DFT results

We ran PET-MAD-S 1.6 (machine-learned potential) on zinc-blende FeN (remark: without LO-TO splitting) and found that its highest phonon wavenumber at q = 0 (without LO–TO splitting) is 667 cm^-1.

We ran DFT-PBEsol on TiVGe2 (Pmm2) (+1.5% shear strain between [001] and [010]) and found that its density of states N(E) averaged over approximately E_F ± 0.2 eV is 0.670 states/eV per atom and its ⟨v_F⟩ is 3.903 10⁵ m/s.

We ran DFT-PBE on Sr3HfZr2O9 (P4/mmm, no. 123) and found that its D_calc is 5.891 g/cc, its ⟨d_NN⟩ is 2.249 Å, its unit-cell parameter a is 4.162 Å, its cell length c is 12.49 Å and its mean Zr-site bond distance (CN = 6) is 2.084 Å.

Experiment gives MnPt3 (Pm-3m) a saturation moment per atom of 1.01 μB (Cu3Au type, 0 K, ordered state). We ran AM05 on L12 MnPt3 (Pm-3m, no. 221) and found that its net spin moment is 1.04 μ_B/atom.

When GeAs2S2Te2 (Cm, no. 8) (4 GPa) is calculated with LAK, the calculated energy band gap is 0.00 eV.

We ran DFT-PBEsol on Pb3Ti2O7 (I4/mmm) and found that its formation energy per atom is -2.16 eV/atom.

When Fe2Co3Ni3 (P4mm) (+3% biaxial strain in the (001) plane) is calculated with RPBE, the calculated energy band gap is 0.00 eV.

We ran GFN1-xTB (tight binding) on GeC (Cm) and found that its volume per atom is 12.7 Å^3/atom.

We ran rigid-ion Morse (force field) on Ba2Zr2Ge3O12 (R-3) and found that its volume per atom is 12.5 Å^3/atom.

When TaNb2WC4 (Pmm2, no. 25) is calculated with DFT-PBEsol, the volume per atom is 11.0 Å^3/atom.

We ran DFT-PBEsol on Ti2Si3C5 (R3m, no. 160) (+1.6% axial strain in the [1-100] direction) and found that its E_strain is 2.809 meV per atom and its longitudinal stress in uniaxial tension (+) or compression (−) is 5.022 GPa.

When Na2TaNbO6 (R3, no. 146) is calculated with HSE06@PBE, the calculated energy band gap is 4.70 eV.

When NaPdCdGa2 (P4/nmm, no. 129) (using the SrPdCdGa2 cell parameters) is calculated with DFT-PBEsol, the ⟨d_NN⟩ is 2.715 Å and the mean Na-site bond distance (CN = 17) is 3.447 Å.

Experiment gives NiAl (Pm-3m) at ambient pressure a volume of 11.96 Å³/atom (diffraction). We ran DFT (LDA) on B2 NiAl (Pm-3m) (at 3 GPa) and found that its volume per atom is 11.2 Å^3/atom.

When TaOS (Cmmm, no. 65) is calculated with DFT-PBE, the volume per atom is 15.6 Å^3/atom.

When SnSi2 (P-3m1, no. 164) (using the GeSi2 cell parameters) is calculated with DFT-r2SCAN, the density of states N(E) averaged over approximately E_F ± 0.2 eV is 0.213 states/eV per atom.

When ZrAu4 (Pnma, no. 62) is calculated with DFT-PBE, the maximum distance from Au to its first-shell neighbors is 3.026 Å.

In the lab, unstrained LaAlO3 (perovskite, R-3c) shows a = 3.78 Å. In the lab, unstrained LaAlO3 (pseudocubic perovskite, R-3c) shows a density of 6.51 g/cm³ (single crystal, 298 K). When rhombohedral LaAlO3 (R-3c, no. 167) ((0001) in-plane biaxial strain of +1%) is calculated with DFT-PBEsol, the unit-cell parameter a is 5.406 Å, the cell length c is 12.98 Å, the D_calc is 6.484 g/cc, the ⟨d_NN⟩ is 2.026 Å, the smallest first-neighbour distance of aluminum is 1.911 Å and the maximum distance from Al to its first-shell neighbors is 1.911 Å.

We ran DFT (LDA) on a freestanding sheet of MoReS4 (biaxially strained in plane by +0.8%) and found that its density of states N(E) averaged over approximately E_F ± 0.2 eV is 0.502 states/eV per atom, its E_strain is 1.303 meV per atom and its average in-plane stress (tensile positive) is 0.928 N/m.

When Fe2Pt (I4/mmm) is calculated with DFT-PBE, the density of states N(E) averaged over approximately E_F ± 0.2 eV is 0.886 states/eV per atom, the ⟨v_F⟩ is 3.401 10⁵ m/s, the spin polarisation in the vicinity of the Fermi level is -70.02 % and the largest on-site spin moment is 2.756 Bohr magnetons.

Measurements on ZnS (F-43m) find a volume of 20.51 Å³/atom (diffraction). We ran SevenNet-l3i5 (machine-learned potential) on zinc-blende ZnS and found that its volume per atom is 20.2 Å^3/atom.

We ran PBE0 on RbK5I6 (C2/m, no. 12) and found that its calculated energy band gap is 5.67 eV.

We ran RPBE on Ga3ScO6 (Cm, no. 8) and found that its calculated lowest direct band-gap energy E_dir is 2.452 eV.

We ran DFT (LDA) on hexagonal Y2O2S (P-3m1, no. 164) and found that its calculated lowest direct band-gap energy E_dir is 3.181 eV.

Experimentally, unstrained WO3 (P21/c) has a volume of 13.24 Å³/atom (diffraction). We ran DFT-PBEsol on ReO3-type WO3 (+0.8% axial strain in the [001] direction) and found that its volume per atom is 13.9 Å^3/atom.

When TaCu (P-6m2) is calculated with DFT (LDA), the formation energy per atom is 0.27 eV/atom.

When GeSi2 (P-3m1) (-2.4% biaxial strain in the (0001) plane) is calculated with Tersoff (force field), the volume per atom is 20.1 Å^3/atom.

When AgAlB4C4 (P2/m) is calculated with DFT-PBE, the mean Al-site bond distance (CN = 2) is 2.092 Å.

As measured, TaPbSe2 (P-6m2) at ambient pressure has a = 3.44, c = 9.35 Å (diffraction). We ran DFT-PBEsol on TaPbSe2 (P-6m2, no. 187) (3 GPa) and found that its unit-cell parameter a is 3.375 Å, its cell length c is 9.250 Å, its D_calc is 9.937 g/cc, its ⟨d_NN⟩ is 2.663 Å, its smallest first-neighbour distance of lead is 2.958 Å and its maximum distance from Pb to its first-shell neighbors is 2.958 Å.

When unstrained GeS (Pnma) is measured, the volume is 20.48 Å³/atom (diffraction). We ran DFT (LDA) on alpha-GeS ((100) in-plane biaxial strain of +1.2%) and found that its volume per atom is 19.3 Å^3/atom.

When CsRbFe4As4 (C2/m, no. 12) (ferromagnetic (110) planes stacked antiferromagnetically) is calculated with SCAN, the calculated energy band gap is 0.00 eV.

When MoSSe (P6_3mc, no. 186) (+2.25% (0001) biaxial strain, out-of-plane dimension fixed) is calculated with HSE06@PBE, the calculated lowest direct band-gap energy E_dir is 1.827 eV.